Simulation summary

DFT (r2SCAN) gives Sr2PtNi3 [No. 166] a density of electronic states g(E) within roughly 0.2 eV on either side of the Fermi level of 0.816 states/eV per atom.
In the lab, unstrained MnCo2Ge (Fm-3m) shows an ordered moment of 3.25 μB (for Mn, XMCD). r²SCAN+rVV10 gives MnCo2Ge [No. 225] (-4.5% biaxial strain in the (001) plane, other dimensions held) a density of electronic states g(E) within roughly 0.2 eV on either side of the Fermi level of 0.262 states/eV per atom, an average electron speed at the Fermi level of 6.036 10⁵ m/s, a spin polarization P close to the Fermi level of 97.07 %, a maximum site-projected spin moment of 3.085 μB, a strain-induced change in total energy of 80.00 meV per atom and a mean in-plane normal stress in the tension-positive convention of -28.01 GPa.
HSEsol predicts that BaZnGe [P63/mmc] (+0.8% biaxial strain in the (0001) plane) has a density of electronic states g(E) within roughly 0.2 eV on either side of the Fermi level of 0.111 states/eV per atom, a strain-induced change in total energy of 1.063 meV per atom and a mean in-plane normal stress in the tension-positive convention of 0.852 GPa.
LAK gives Mg4Cu2SnGe [P-6m2] a density of electronic states g(E) within roughly 0.2 eV on either side of the Fermi level of 0.310 states/eV per atom.
DFT (LDA) gives NiAg7 [No. 225] a density of electronic states g(E) within roughly 0.2 eV on either side of the Fermi level of 0.291 states/eV per atom.
r²SCAN+SOC predicts that V2IrC [No. 160] (+1% uniaxial strain along [11-20]) has a density of electronic states g(E) within roughly 0.2 eV on either side of the Fermi level of 0.497 states/eV per atom and an average electron speed at the Fermi level of 3.133 10⁵ m/s.
WC gives Hf2PdAl3 [No. 166] a density of electronic states g(E) within roughly 0.2 eV on either side of the Fermi level of 0.871 states/eV per atom.
hybrid DFT (HSE06) predicts that Ag3CuAl2 [No. 156] has a density of electronic states g(E) within roughly 0.2 eV on either side of the Fermi level of 0.214 states/eV per atom.
DFT-PBEsol predicts that Al2RuCu [Fm-3m] (on the lattice of Ti2RuCu) has a density of electronic states g(E) within roughly 0.2 eV on either side of the Fermi level of 0.434 states/eV per atom, an average electron speed at the Fermi level of 6.536 10⁵ m/s, a direction-averaged ωp of 6.131 eV and an orientationally averaged ρλ figure of merit of 9.374 10⁻¹⁶ Ω m².
hybrid DFT (HSE06) predicts that ZrV2N [No. 129] has a density of electronic states g(E) within roughly 0.2 eV on either side of the Fermi level of 0.680 states/eV per atom.
DFT (r2SCAN) gives VCrIr3Mn3 [P-6m2] (+1% uniaxial strain along [11-20]) a density of electronic states g(E) within roughly 0.2 eV on either side of the Fermi level of 1.289 states/eV per atom, a strain-induced change in total energy of 1.507 meV per atom and a uniaxial stress σ (positive in tension) of 3.610 GPa.
LDA (VWN) gives PtTe2 [No. 139] a density of electronic states g(E) within roughly 0.2 eV on either side of the Fermi level of 0.692 states/eV per atom.